Ca2RhZnO6 (C2/m) by HSE -> maximum local spin moment 1.596 μ_B
Sr2CrSbO6 (C2/m), spins parallel by HSE -> maximum local spin moment 2.820 μ_B [experimental value: Sr2CrSbO6 (P-1): ordered moment 2.368 μB (for Cr, 2 K, neutron powder diffraction)]